GaIn5P3Sb3 in Pmm2 was studied in SevenNet-l3i5 (machine-learned potential), where its atomic volume equals 30.2 Å3/atom.
Within DFT-PBEsol, plutonium dodecaboride (PuB12) in Fm-3m (remark: without LO-TO splitting) is found to have a maximum zone-center phonon frequency (no LO-TO splitting) of 1052 1/cm.
Mg2RuH6 in Fm-3m (-1% uniaxial strain along [111]) was studied in DFT-PBEsol (remark: doubtful: two programs disagree under PBEsol), where its direction-averaged hole mass mh (harmonic mean) equals 8.338 m₀.
Within DFT-r2SCAN, the gold aluminum titanium oxide AuAlTi2O6 in P4/mmm (at a pressure of 3 GPa) (remark: doubtful: the average over energy may be far from the value at the Fermi level itself, and can even change the other way) is found to have a density of states N(E) averaged over approximately EF ± 0.2 eV of 0.177 states/eV per atom.
Within MACE-MPA-0 (machine-learned potential), La4Y4SnGe3C2 in Amm2 is found to have a minimum optical phonon frequency ω_min at the Γ point (imaginary modes negative) of 29.88 1/cm.
Nb4Ba2LiNaO12 in I4/mmm (at a pressure of 3 GPa) was studied in DFT-r2SCAN, where its relative change in volume ΔV/V0 equals -1.987 %.
C10H18Br2N4S2Sn in P-1 was studied in rVV10, where its minimum optical phonon frequency ω_min at the Γ point (imaginary modes negative) equals 34.77 1/cm.
Within DFT-PBEsol, Sr2Pt4AgP3 in P-4m2 is found to have an atomic volume of 18.3 Å3/atom.
Na6H2ClF3 in Cm was studied in DFT-HSE06, where its theoretical lowest direct band-gap energy E_dir equals 5.020 eV, its polycrystalline shear modulus in the Voigt-Reuss-Hill approximation equals 20.50 GPa, its E_Hill equals 50.71 GPa, its Poisson's ratio (Voigt–Reuss–Hill average) equals 0.236, its longitudinal wave velocity of the polycrystalline aggregate equals 5.209 km s⁻¹ and its vt (polycrystal) equals 3.060 km s⁻¹.
In the lab, MnRhAs (P-62m) shows a = 6.482, c = 3.714 Å (diffraction). the manganese rhodium arsenide MnRhAs in P-62m (moments aligned in the same direction) was studied in DFT-PBEsol, where its cell length a equals 6.401 Å, its c-axis length equals 3.587 Å, its theoretical density equals 9.111 g cm⁻³ and its mean nearest-neighbour distance equals 2.460 Å.
Within DFT-PBEsol, Ga2GeO5 in Cmcm is found to have an E_form of -1.86 eV atom⁻¹.
CaNiN in P42/mmc was studied in optB86b-vdW, where its density of states N(E) averaged over approximately EF ± 0.2 eV equals 0.487 states/eV per atom.
Within DFT-HSE06, TlGaO2 in Ima2 is found to have an E_form of -1.46 eV atom⁻¹.
Within PBEsol+DMFT, MnWB in P4/mbm is found to have a maximum long-time d-shell magnetic moment in the paramagnetic phase of 0.649 Bohr magnetons, a largest instantaneous d-electron local moment of 2.047 Bohr magnetons and a mass enhancement m*/m of 1.546.
Mg2HgS2Te in P3m1 was studied in DFT-PBEsol, where its E_form equals -0.84 eV atom⁻¹.
the scandium platinum arsenide ScPt5As in P4/mmm (in the YPt5As lattice) was studied in OFR2, where its density of states N(E) averaged over approximately EF ± 0.2 eV equals 0.239 states/eV per atom.